ordered PbSe$_{0.25}$Te$_{0.75}$ [Cmmm] / r2SCAN50 / cell volume per atom: 32.5 Å³/atom
Ti5In [P-62m], -0.5% biaxial strain in the (0001) plane / DFT (PBEsol) / cell volume per atom: 17.2 Å³/atom
Ni5Pb [R32] / AM05 / cell volume per atom: 12.1 Å³/atom
Pt2CuLi [Fm-3m] / hybrid DFT (HSE06) / cell volume per atom: 13.1 Å³/atom
MgBaC$_2$O$_6$ [R$\bar{3}$] / DFT-LDA / cell volume per atom: 11.5 Å³/atom [measured: MgBaC2O6 (R32): volume 12.21 Å³/atom (diffraction)]
La2NiPd3As4 [C222] / DFT (r2SCAN) / cell volume per atom: 19.0 Å³/atom
Nb2Ga3Pd3 [C222] / r2SCAN+SOC / cell volume per atom: 15.6 Å³/atom
NiCoY$_2$B$_2$N$_2$ [P$\bar{4}$m2] / MACE-MPA-0 (machine-learned potential) / cell volume per atom: 11.4 Å³/atom
Ca2Au4ZnGaIn2 [C222] / SOGGA / cell volume per atom: 21.2 Å³/atom
CuPt-ordered GaP$_{0.5}$As$_{0.5}$, +1% biaxial strain in the (0001) plane / DFT (r2SCAN) / cell volume per atom: 21.8 Å³/atom
Ti$_8$Mo [I4/mmm] / hybrid DFT (HSE06) / cell volume per atom: 17.0 Å³/atom
Sr2PdAl [R3m] / PET-OMat-S (machine-learned potential) / cell volume per atom: 34.8 Å³/atom
Ag3TaSSe3 [R3m], -1.5% biaxial strain in the (0001) plane / DFT (PBEsol) / cell volume per atom: 27.5 Å³/atom
KAlSi [P-6m2] / GAM / cell volume per atom: 28.4 Å³/atom
AlAuHf [P$\bar{6}$m2] / hybrid DFT (HSE06) / cell volume per atom: 18.1 Å³/atom
CuSrH$_3$ [Cmc2$_1$] / DFT (r2SCAN) / cell volume per atom: 12.3 Å³/atom
magnesium metastannate (MgSnO$_3$) [P2$_1$/m] / r2SCAN+rVV10 / cell volume per atom: 13.5 Å³/atom
Zr$_2$N [I4$_1$/amd] / HSEsol / cell volume per atom: 15.9 Å³/atom
SnCuScS$_3$ [P2$_1$/m] / SevenNet-l3i5 (machine-learned potential) / cell volume per atom: 20.0 Å³/atom
RhIrZrMg [F$\bar{4}$3m] / hybrid DFT (HSE06) / cell volume per atom: 16.0 Å³/atom
PtPd$_2$Cs$_2$Se$_4$ [Fmmm] / DFT (r2SCAN) / cell volume per atom: 29.7 Å³/atom
Ba$_2$GeSe$_4$ [P2$_1$/m] / DFT (r2SCAN) / cell volume per atom: 31.6 Å³/atom [measured: volume 30.72 Å³/atom (diffraction)]
GeSiC [P3m1] / HSE12s / cell volume per atom: 13.9 Å³/atom
Sb2OSeS [P1] / DFT-LDA (remark: doubtful: the cells may differ in a second way, such as a distortion that only some of them made, so their differences needn't come from the stated change) / cell volume per atom: 21.8 Å³/atom
TiAg$_2$Se$_3$ [Imm2] / MACE-MPA-0 (machine-learned potential) / cell volume per atom: 27.3 Å³/atom
NbFr$_2$OF$_5$ [I4mm], -4.5% uniaxial strain along [100] / DFT (PBEsol) / cell volume per atom: 22.3 Å³/atom
ordered Mg$_{0.5}$Zn$_{0.5}$O [P4/nmm], -1% biaxial strain in the (001) plane / rigid-ion Morse (force field) / cell volume per atom: 9.2 Å³/atom
rhombohedral lanthanum orthoferrite [R$\bar{3}$c], -1% uniaxial strain along [0001] / r2SCAN+rVV10 / cell volume per atom: 12.0 Å³/atom [measured: unstrained LaFeO3 (Pnma): volume 12.11 Å³/atom (diffraction)]
AgCaSrAs [F$\bar{4}$3m] / DFT (r2SCAN) / cell volume per atom: 26.1 Å³/atom
Al$_4$CuPtZr$_2$ [Amm2] / r2SCAN+SOC / cell volume per atom: 16.6 Å³/atom
ordered Sc$_{0.75}$Al$_{0.25}$N [I4/mmm] / DFT (r2SCAN) / cell volume per atom: 10.8 Å³/atom
Rh$_7$Ti [Fm$\bar{3}$m], +2% biaxial strain in the (001) plane / GFN1-xTB (tight binding) / cell volume per atom: 14.5 Å³/atom